potassium gallium chloride (KGaCl$_{4}$) (#52) / r2SCAN+rVV10 / volume per atom 27.8 Å3/atom; vs experiment: KGaCl4 (P21/c): volume 29.23 Å³/atom (297 K, diffraction)
niobium selenide (NbSe$_{2}$) (#187) / r2SCAN+rVV10 / volume per atom 24.5 Å3/atom; vs experiment: NbSe2 (R3m): volume 21.62 Å³/atom (diffraction)
Ba2Sr2Mg (I4/mmm) / r²SCAN / volume per atom 53.5 Å3/atom
KNaAmNbO5 (P4/nmm) / r²SCAN / volume per atom 14.9 Å3/atom
CNa$_{2}$O$_{7}$SiV (#11) / r2SCAN+U / volume per atom 12.8 Å3/atom
cesium sodium uranium chloride (CsNaUCl$_{6}$) (#163) / r2SCAN+U / volume per atom 37.4 Å3/atom
intermetallic Y$_{6}$NiRh$_{5}$ (#65) / r²SCAN / volume per atom 19.8 Å3/atom
niobium cobalt palladium antimonide (Nb$_{8}$Co$_{2}$PdSb$_{4}$) (#121) / r²SCAN / volume per atom 18.2 Å3/atom